Simulation summary

- rock-salt lead telluride, (001) in-plane biaxial strain of +1.5%: DFT-PBE volume 36.3 Å³ per atom [measured: unstrained PbTe (Fm-3m): volume 29.18 Å³/atom (diffraction)]